PET-OMAD-S+D3(BJ) (machine-learned potential) predicts that InGaAlSb3 (P3m1, No. 156) (remark: without LO-TO splitting) has a highest optical phonon frequency at Γ of 321 cm⁻¹.
Experimentally, Ga2AlN3 (alloy, P63mc) has a band gap of 4.09 eV (film, photoluminescence peak). PBE gives the S_N defect (next to 4 Ga) in Ga2AlN3 (P3m1, No. 156) (biaxially strained by +4.5% in the (0001) plane ({111} in cubic notation), substituted fraction 1/12) a calculated largest eigenvalue gap in the neighborhood of the Fermi level of 1.425 eV and a calculated HOMO-LUMO gap of 0.000 eV.
PBEsol predicts that the neutral v_C defect in hafnium(IV) carbide (I4/mmm, No. 139) (biaxial ε∥ = +0.5% on (001), 32 atoms/cell) has a mean outward NN displacement Δr around the defect of 0.078 Å and a displacement d_max of the most displaced host atom of 0.080 Å.
HSE06@PBE gives the (010) surface of In2GaP2As (Imm2) (18.4 Å film) an ionization potential of 5.3 eV.
When ZnS (zincblende, F-43m) is measured, the electron affinity is 3.9 eV. r2SCAN gives wurtzite zinc monosulfide(11-20) (3.8-Å-thick slab) a conduction band minimum below the vacuum level of 2.9 eV.
LDA predicts that the neutral As_Al defect (next to 2 As and 2 P) in ordered AlP0.25As0.75 (Pmm2, No. 25) (32-atom cell, chemical potentials of the pure elements) (remark: doubtful: it includes the strain energy of another functional's geometry) has a defect formation enthalpy ΔHf of 2.4 eV.
r2SCAN+rVV10 gives the Ta_Nb defect in NbW2CN2 (P3m1, No. 156) (1/4 substitution) a mean density of states in a window of roughly ±0.4 eV centred on EF of 0.279 states/eV per atom.
r2SCAN gives a neutral Si-on-Ni antisite (next to 2 Co, 4 Ge, 2 Ni and 2 Si) in CoNi3SiGe3 (Pm) (32-atom cell) a mean density of states in a window of roughly ±0.4 eV centred on EF of 0.347 states/eV per atom.
PBEsol predicts that Li3AgC2O6 (P1, No. 1) has an electron band mass of 1.17 m_0.
PBE+D3(BJ) predicts that a 2D sheet of ordered ZrNCl0.5Br0.5 (R3m, No. 160) (layer count 1) (remark: doubtful) has a conduction band minimum below the vacuum level of 4.8 eV.
PBE predicts that molybdenum mononitride(10-10) (P63/mmc, No. 194) (5.0-Å-thick slab) has a mean distance to the closest neighbouring atom of 2.077 Å, a slab thickness between the outermost nuclei of 3.873 Å and a shortest interatomic distance of 2.062 Å.
PBEsol+D3 gives a 2D sheet of Si5GeP6 (remark: doubtful: the result may have an error that comes from the set-up or the analysis) a conduction band minimum below the vacuum level of 3.9 eV.
Experimentally, Al (Fm-3m) has a work function of 4.2 eV (average value). PBE gives hexagonal close-packed aluminium(11-20) (10.0-Å-thick slab) a workfunction of 4.1 eV.
PBEsol predicts that the neutral v_Hf defect in ordered Hf0.5Ti0.5Se2 (P-3m1, No. 164) (24-atom cell, chemical potentials of the pure elements) (remark: doubtful: it includes the strain energy of another functional's geometry) has a defect formation enthalpy ΔHf of 6.8 eV.
PBE gives HfZrNbN3 (Imm2) a mean density of states in a window of roughly ±0.4 eV centred on EF of 0.345 states/eV per atom.
PET-OMat-S (machine-learned potential) predicts that InBP2 (P3m1, No. 156) has a second-order elastic constant C44 of 45.19 GPa.